| Crystal | Symmetry | System | lab value | Method | Theoretical largest energy gap near the Fermi level [eV] | Theoretical HOMO-LUMO gap [eV] |
|---|---|---|---|---|---|---|
| Pb7SnS6Se2 | P2/m | P substituting for S (next to 4 Pb and 2 Sn), 1 in 12 | - | HSE06 | 0.371 | 0.000 |
| Br6 Cr1 Li1 Rb2 | P-3m1, no. 164 | sodium dopant on a rubidium site (NaRb), site fraction 1/6 | - | PBEsol | 1.458 | 1.458 |
| cubic CsCdCl3 | Pm-3m | - | CsCdCl3 (P63/mmc): optical gap 4.75 eV (optical absorption) | PBEsol | 1.679 | 1.679 |
| Zn2InAl3O8 | P1 | Ti substituting for Al (site 3 of 3), 1 in 6 | - | PBEsol | 2.153 | 0.000 |
| Al4 N8 Sc3 Y1 | Cm, no. 8 | neutral scandium vacancy (VSc) (site 3 of 3), cell size N<sub>atoms</sub> = 64 | - | optB88-vdW | 1.200 | 0.000 |
| Hg1 Te4 Zn3 | Pm, no. 6 | neutral tellurium vacancy (VTe) (site 4 of 4), cell size N<sub>atoms</sub> = 32 | - | revPBE0 | 2.391 | 2.391 |
| MgCdZnS3 | Cm | - | - | HSE06 | 3.126 | 3.126 |
| alpha-GeTe | R3m, no. 160 | zinc dopant on a germanium site (ZnGe), site fraction 1/16 | undoped GeTe (R3m): optical gap 0.5 eV | HSE06 | 0.833 | 0.833 |
| La2Zr2O7 | Fd-3m | Ti substituting for Zr, 1 in 8 | - | HSE06 | 5.198 | 5.198 |
| delafossite LaCuO<sub>2</sub> | - | hydrogen dopant on an oxygen site (HO), site fraction 1/16 | - | PBEsol | 1.985 | 0.000 |
| C2 Si1 Ti1 | P-4m2, no. 115 | neutral lithium interstitial defect (Li<sub>i</sub>), cell size N<sub>atoms</sub> = 32 | - | optB88-vdW | 0.573 | 0.000 |
| Hf2SSe3 | P2/m | As substituting for S, 1 in 4 | undoped Hf2SSe3 (alloy, P-3m1): band gap 1.35 eV (300 K, optical absorption edge) | TASK | 0.980 | 0.000 |
| Na2AcBiSe4 | P2/m | neutral O interstitial, 32-atom cell | - | HSE06 | 2.030 | 2.030 |
| zinc-blende MgSe | F-43m | - | band gap 4.0 eV (zincblende) | DD-r²SCANH | 4.654 | 4.654 |
| Mg1 Se4 Zn3 | P-43m, no. 215 | neutral zinc vacancy (VZn), cell size N<sub>atoms</sub> = 32 | - | HSE06 | 2.520 | 0.000 |
| Ba1 Ca1 Cd1 Sb2 | Cmc2<sub>1</sub>, no. 36 | neutral cadmium interstitial (Cd<sub>i</sub>), cell size N<sub>atoms</sub> = 30 | - | BLYP | 0.226 | 0.226 |